With HSE06@PBE, we obtain for an orthorhombic ZnCd2S2Se(100) slab (Imm2, orthorhombic) (8.1 Å film) a theoretical direct gap Eg,dir of 2.728 eV.

With PBEsol, we obtain for rhombohedral RuLaSr2O6 (R-3, rhombohedral) a net magnetic moment μ of 0.30 μ_B/atom.

Calculations on a 2D sheet of monoclinic PtMnS4 (P2/m, monoclinic) (1 layer) with LDA yield a VBM depth below vacuum of 6.28 eV.

With HSE06@PBE, we obtain for Ga_{Al}^0 (site 1 of 2) in monoclinic Al2Ga3P5 (Cm, monoclinic) (30-atom cell) a theoretical electronic gap between occupied and empty levels of 2.218 eV.

Calculations on an orthorhombic AlIn2Sc2N5(010) slab (Imm2, orthorhombic) (6.8 Å film) with PBE yield a VBM depth below vacuum of 4.09 eV.

Calculations on the (001) surface of CoB (Pnma) (7.8 Å film) with LDA yield an electron work function of 5.29 eV.

With r2SCAN+rVV10, we obtain for the (010) surface of NiSn (Pnma) (9.5 Å film) a DOS near EF (about ±0.2 eV) of 0.512 states/eV per atom.

Calculations on Mg3Al2Cd2 (Cm) with r2SCAN (remark: doubtful: it includes the strain energy of another functional's geometry) yield an excess enthalpy over a mechanical mixture of C2/m Mg3Al4 and C2/m Mg3Cd4 of 39.42 meV atom⁻¹.

With PBEsol, we obtain for an orthorhombic BaI2(001) slab (Pnma, orthorhombic) (10.6 Å film) a ⟨dNN⟩ of 3.424 Å, an extent of the slab's atomic coordinates along the surface normal of 10.36 Å and a minimum interatomic distance of 3.424 Å.

Calculations on the (10-10) surface of LiAuSn2 (P-3m1) (3.8 Å film) with PBEsol yield a DOS near EF (about ±0.2 eV) of 0.469 states/eV per atom.

With PBE, we obtain for a monoclinic SnCuAg2(010) slab (P21/m, monoclinic) (9.1 Å film) (remark: doubtful: it includes the strain energy of another functional's geometry) a surface energy of 0.50 J m-2.

With PBE+D3(BJ), we obtain for trigonal MoSTe (P3m1, trigonal) a DOS near EF (about ±0.4 eV) of 0.114 states/eV per atom.

Calculations on rhombohedral ZnMgSe2 (R3m, rhombohedral) with PBEsol yield a lattice constant a of 4.082 Å, a c of 20.13 Å, a density of 4.247 g cm⁻³, a ⟨dNN⟩ of 2.472 Å and a minimum interatomic distance of 2.438 Å.

With PBEsol, we obtain for W_{Te}^0 (site 2 of 3) in trigonal MoWSeTe3 (P3m1, trigonal) (24-atom cell) a max. atomic spin moment ms of 0.000 μ_B.

Calculations on a neutral Li interstitial in In2GaSb3 (P3m1) (24-atom cell, from the pure elements) with MACE-MPA-0 (machine-learned potential) yield a formation energy E_f of -0.29 eV.

With PET-OMat-S (machine-learned potential), we obtain for V_{Pt}^0 (next to 4 La, 4 Pd and 4 Pt) in tetragonal Pd3Pt3La2 (P-4m2, tetragonal) (32-atom cell, from the pure elements) a formation energy E_f of 1.03 eV.

Calculations on a neutral Mo vacancy (site 3 of 3) in WMo3S8 (Pmm2) (24-atom cell, from the pure elements) with MACE-MPA-0+D3(BJ) (machine-learned potential) yield a formation energy E_f of 5.62 eV.

Calculations on Sn2GeSiO8 (Cmm2) with rigid-ion Morse (force field) yield a volume of 10.4 Å³ per atom.

In the lab, MgI2 (P-3m1) shows a volume of 34.18 Å³/atom (150 K, diffraction). With r2SCAN+D3(BJ), we obtain for CdI2-type MgI2 (P-3m1, trigonal) a volume of 34.3 Å³ per atom.

With rigid-ion Morse (force field), we obtain for rhombohedral ZnMgSi2O6 (R3, rhombohedral) a G_Hill of 78.40 GPa, an aggregate Young's modulus Y (VRH) of 207.3 GPa, an elastic constant C11 of 369.4 GPa, an elastic constant C12 of 160.1 GPa, an elastic constant C13 of 82.21 GPa and an elastic constant C33 of 364.0 GPa.

With PBEsol, we obtain for the (010) surface of PdCuSn2 (Pnnm) (3.5 Å film) an electron work function of 4.35 eV.

With PET-OMat-S (machine-learned potential), we obtain for a rhombohedral BiNaSSe(11-20) slab (R3m, rhombohedral) (4.1 Å film) a surface energy of 0.22 J m-2.

With WC, we obtain for HfMoCo2Si2 (Pmn21) (remark: doubtful: the average over energy may be far from the value at the Fermi level itself, and can even change the other way) a DOS near EF (about ±0.4 eV) of 0.624 states/eV per atom.

Calculations on a 2D sheet of rhombohedral GeGaSbTe4 (R3m, rhombohedral) (1 layer) with MACE-MPA-0 (machine-learned potential) (remark: doubtful: it includes the strain energy of another functional's geometry) yield a ΔEf of -0.16 eV per atom.